r2SCAN gives epsilon1-Cu3Ge (+2.4% uniaxial strain parallel to [010]) a unit-cell parameter a of 4.154 Å, a b-axis lattice constant of 5.364 Å, a cell length c of 4.480 Å, a calculated density of 8.757 g/cm3, a ⟨dNN⟩ of 2.565 Å and a shortest center-to-vertex distance in the Ge coordination polyhedron of 2.564 Å. In experiments on Cu3Ge (Pmmn), a = 4.2 Å (on the paper's own axes).

r²SCAN+D3(BJ) gives Zr3S4Te2 in P3m1, trigonal (P = 6 GPa) a unit-cell parameter a of 3.657 Å, a cell length c of 17.37 Å, a calculated density of 5.425 g/cm3, a ⟨dNN⟩ of 2.600 Å, a shortest center-to-vertex distance in the S coordination polyhedron of 2.504 Å and a longest S bond length in the first coordination shell of 2.553 Å.

r2SCAN predicts that V4Mo3Os2 in P-3m1, trigonal (P = 8 GPa) has a unit-cell parameter a of 4.259 Å, a cell length c of 7.871 Å, a calculated density of 11.71 g/cm3, a ⟨dNN⟩ of 2.587 Å and an Os-site bond length averaged over the 14 nearest neighbours of 2.784 Å.

HSE06 predicts that Ba2WO5 in Pnma, orthorhombic has a unit-cell parameter a of 7.444 Å, a b-axis lattice constant of 5.728 Å, a cell length c of 11.51 Å, a calculated density of 7.286 g/cm3, a ⟨dNN⟩ of 2.087 Å and a shortest center-to-vertex distance in the Ba coordination polyhedron of 2.604 Å. In the lab, it shows a = 7.383, b = 5.714, c = 11.47 Å (single crystal, single-crystal X-ray diffraction, on the paper's own axes).

PBEsol gives Fe3Co3Pt2Ni2 in Pm, monoclinic a unit-cell parameter a of 6.397 Å, a b-axis lattice constant of 2.731 Å, a cell length c of 6.791 Å, a calculated density of 11.96 g/cm3, a ⟨dNN⟩ of 2.439 Å and a β (conventional cell) of 94.81 deg.

r2SCAN predicts that Cu2GaAlSe4 in Aem2, orthorhombic (+2.4% (001) biaxial strain) has a unit-cell parameter a of 8.109 Å, a b-axis lattice constant of 8.125 Å, a cell length c of 10.79 Å, a calculated density of 5.041 g/cm3, a ⟨dNN⟩ of 2.397 Å and a shortest center-to-vertex distance in the Ga coordination polyhedron of 2.408 Å.

PBEsol gives Ca2Ti2As2OCl2 in I4/mmm (-1.5% biaxial strain in the (001) plane) a unit-cell parameter a of 4.065 Å, a cell length c of 19.83 Å, a calculated density of 4.182 g/cm3, a ⟨dNN⟩ of 2.475 Å, a shortest center-to-vertex distance in the As coordination polyhedron of 2.701 Å and a longest As bond length in the first coordination shell of 2.701 Å.

r2SCAN gives TaFeB in Cmcm, orthorhombic (P = 8 GPa) a unit-cell parameter a of 3.183 Å, a b-axis lattice constant of 13.73 Å, a cell length c of 3.038 Å, a calculated density of 12.39 g/cm3, a ⟨dNN⟩ of 2.159 Å and a first-shell ⟨d⟩ at the Fe site of 2.332 Å.

r2SCAN gives Y3Cu4Ge4 in Immm, orthorhombic (-1.5% uniaxial strain parallel to [001]) a unit-cell parameter a of 4.197 Å, a b-axis lattice constant of 6.647 Å, a cell length c of 13.67 Å, a calculated density of 7.067 g/cm3, a ⟨dNN⟩ of 2.601 Å and a shortest center-to-vertex distance in the Cu coordination polyhedron of 2.449 Å.

HSE06 gives Na2Li2MgZnTe4 in Cm, monoclinic (+1.2% uniaxial strain parallel to [010]) a unit-cell parameter a of 17.16 Å, a b-axis lattice constant of 4.588 Å, a cell length c of 7.838 Å, a calculated density of 3.989 g/cm3, a ⟨dNN⟩ of 2.800 Å and a shortest center-to-vertex distance in the Na coordination polyhedron of 3.116 Å.

r2SCAN gives TaRh5 in Cmmm, orthorhombic a unit-cell parameter a of 3.849 Å, a b-axis lattice constant of 11.50 Å, a cell length c of 3.862 Å, a calculated density of 13.51 g/cm3 and a ⟨dNN⟩ of 2.688 Å.

r2SCAN gives Cs3OsO4 in I4/mmm, tetragonal a unit-cell parameter a of 6.850 Å, a cell length c of 7.903 Å, a calculated density of 5.848 g/cm3 and a ⟨dNN⟩ of 2.323 Å.

PBEsol gives Mg3CdF8 in Cmmm a unit-cell parameter a of 6.685 Å, a b-axis lattice constant of 6.769 Å, a cell length c of 6.350 Å, a calculated density of 3.899 g/cm3, a ⟨dNN⟩ of 2.011 Å and a shortest center-to-vertex distance in the Mg coordination polyhedron of 1.972 Å.

r2SCAN predicts that BaRu2Ge2 in Fddd (at 1.5 GPa) has a unit-cell parameter a of 6.413 Å, a b-axis lattice constant of 10.54 Å, a cell length c of 12.61 Å, a calculated density of 7.556 g/cm3, a ⟨dNN⟩ of 2.594 Å and a shortest center-to-vertex distance in the Ba coordination polyhedron of 3.405 Å.

PBEsol predicts that Ba2CuAuAs2 in C2/m, monoclinic has a unit-cell parameter a of 19.75 Å, a b-axis lattice constant of 4.399 Å, a cell length c of 7.630 Å, a calculated density of 7.440 g/cm3, a ⟨dNN⟩ of 2.787 Å and a β (conventional cell) of 112.7 deg.

r2SCAN gives HfNi8 in I4/mmm a unit-cell parameter a of 7.595 Å, a cell length c of 3.578 Å, a calculated density of 10.43 g/cm3 and a ⟨dNN⟩ of 2.447 Å.

HSE06+D3 predicts that C14H24Ge2 in C2/m (remark: doubtful: two programs disagree under rVV10) has a unit-cell parameter a of 14.11 Å.

HSE06 gives Ba2Ca2Zn2AsPBi2 in Cm, monoclinic a unit-cell parameter a of 18.33 Å, a b-axis lattice constant of 4.495 Å, a cell length c of 7.181 Å, a calculated density of 5.666 g/cm3, a ⟨dNN⟩ of 2.877 Å and a β (conventional cell) of 90.20 deg.

r2SCAN gives ZrNb2CrC4 in R3m, rhombohedral a unit-cell parameter a of 3.188 Å, a cell length c of 30.39 Å, a calculated density of 7.023 g/cm3 and a ⟨dNN⟩ of 2.208 Å.

r2SCAN gives Cr2GaC MAX phase (+2% uniaxial strain parallel to [0001]) a unit-cell parameter a of 2.838 Å, a cell length c of 12.65 Å, a calculated density of 6.989 g/cm3, a ⟨dNN⟩ of 2.134 Å, a shortest center-to-vertex distance in the Cr coordination polyhedron of 1.961 Å and a longest Cr bond length in the first coordination shell of 1.961 Å. In experiments on unstrained Cr2GaC (P63/mmc), a = 2.88, c = 12.61 Å and the density is 6.81 g/cm³ (theoretical density from lattice parameters).

HSE06 gives SrS3 in Aea2, orthorhombic (-2.4% (001) biaxial strain) a unit-cell parameter a of 6.818 Å, a b-axis lattice constant of 7.884 Å, a cell length c of 7.452 Å, a calculated density of 3.048 g/cm3, a ⟨dNN⟩ of 2.288 Å and a shortest center-to-vertex distance in the Sr coordination polyhedron of 2.977 Å.

r2SCAN predicts that NbTa5Mo6 in Immm, orthorhombic has a unit-cell parameter a of 4.547 Å, a b-axis lattice constant of 6.429 Å, a cell length c of 13.66 Å, a calculated density of 13.09 g/cm3, a ⟨dNN⟩ of 2.782 Å and a shortest center-to-vertex distance in the Mo coordination polyhedron of 2.781 Å.

PBEsol gives CrCo4 in I4/m, tetragonal (remark: doubtful) a unit-cell parameter a of 5.466 Å, a cell length c of 3.434 Å, a calculated density of 9.314 g/cm3 and a ⟨dNN⟩ of 2.434 Å.

PBEsol gives NdNiAl2 in Cmcm (+2% uniaxial strain along [001]) a unit-cell parameter a of 4.042 Å, a b-axis lattice constant of 10.31 Å, a cell length c of 7.049 Å, a calculated density of 5.808 g/cm3, a ⟨dNN⟩ of 2.532 Å and a shortest center-to-vertex distance in the Al coordination polyhedron of 2.452 Å.

r2SCAN gives ZrVW in Imma, orthorhombic (+2.4% uniaxial strain parallel to [001]) a unit-cell parameter a of 5.242 Å, a b-axis lattice constant of 5.271 Å, a cell length c of 7.638 Å, a calculated density of 10.26 g/cm3, a ⟨dNN⟩ of 2.780 Å and a shortest center-to-vertex distance in the V coordination polyhedron of 2.635 Å.

r2SCAN gives RbCuMnTe2 in I-4m2, tetragonal a unit-cell parameter a of 4.365 Å, a cell length c of 15.39 Å, a calculated density of 5.202 g/cm3 and a ⟨dNN⟩ of 2.937 Å.

PBEsol predicts that cubic Laves phase NpOs2 has a unit-cell parameter a of 7.441 Å, a calculated density of 19.91 g/cm3 and a ⟨dNN⟩ of 2.782 Å. As measured, it has a = 7.528 Å (cubic Laves phase (MgCu2 type)).

HSE06+D3 gives C7H7ClO4 in P-1, triclinic a unit-cell parameter a of 3.787 Å, a b-axis lattice constant of 8.069 Å, a cell length c of 13.02 Å, a calculated density of 1.616 g/cm3 and a ⟨dNN⟩ of 1.147 Å. When it is measured, a = 3.729, b = 8.243, c = 13.056 Å (single crystal, 120 K, single-crystal diffraction, on the paper's own axes).

r2SCAN predicts that CaPdGaGe in R3m, rhombohedral has a unit-cell parameter a of 4.258 Å, a cell length c of 16.02 Å, a calculated density of 5.720 g/cm3 and a ⟨dNN⟩ of 2.661 Å.

r2SCAN predicts that LaY3Ge2Mo2O16 in C2 (+1.5% biaxial strain in the (010) plane) has a unit-cell parameter a of 7.412 Å, a b-axis lattice constant of 11.02 Å, a cell length c of 7.385 Å, a calculated density of 5.502 g/cm3, a ⟨dNN⟩ of 1.886 Å and a shortest center-to-vertex distance in the Ge coordination polyhedron of 1.781 Å.

HSE06+D3 predicts that Sb2Sc2Se3Te3 in R3m, rhombohedral has a unit-cell parameter a of 4.040 Å, a cell length c of 58.64 Å, a calculated density of 5.729 g/cm3, a ⟨dNN⟩ of 2.826 Å, a shortest center-to-vertex distance in the Se coordination polyhedron of 2.671 Å and a longest Se bond length in the first coordination shell of 3.090 Å.

PBEsol gives MgCdCoAs2O8 in P1, triclinic (+0.8% (001) biaxial strain) a unit-cell parameter a of 5.317 Å, a b-axis lattice constant of 5.320 Å, a cell length c of 6.757 Å, a calculated density of 4.708 g/cm3, a ⟨dNN⟩ of 1.792 Å and a shortest center-to-vertex distance in the Mg coordination polyhedron of 1.975 Å.